{"compound": "CsSrBr3", "space_group": "Pnma", "method": "r²SCAN+rVV10", "average volume per atom [Å³/atom]": 40}
{"compound": "tetragonal PdPb2", "space_group": "No. 140", "observed": "volume = 22.95 Å³/atom (diffraction)", "method": "r2SCAN", "average volume per atom [Å³/atom]": 24}
{"compound": "orthorhombic Mo5Sn", "space_group": "No. 63", "system": "no spin", "method": "r2SCAN", "average volume per atom [Å³/atom]": 17}
{"compound": "1T'-tantalum ditelluride", "space_group": "No. 12", "observed": "volume = 26.32 Å³/atom (diffraction)", "method": "r²SCAN+rVV10", "average volume per atom [Å³/atom]": 27}
{"compound": "orthorhombic Zn4SiPo6", "space_group": "No. 21", "method": "r²SCAN+rVV10", "average volume per atom [Å³/atom]": 32}
{"compound": "wurtzite magnesium telluride", "observed": "volume = 32.42 Å³/atom (diffraction)", "method": "r²SCAN+rVV10", "average volume per atom [Å³/atom]": 33}
{"compound": "Mg3Pd13Sb2", "space_group": "I4/mmm", "method": "r2SCAN", "average volume per atom [Å³/atom]": 17}
{"compound": "fluorite-type nickel disilicide", "observed": "volume = 13.17 Å³/atom (diffraction)", "method": "r²SCAN+rVV10", "average volume per atom [Å³/atom]": 13}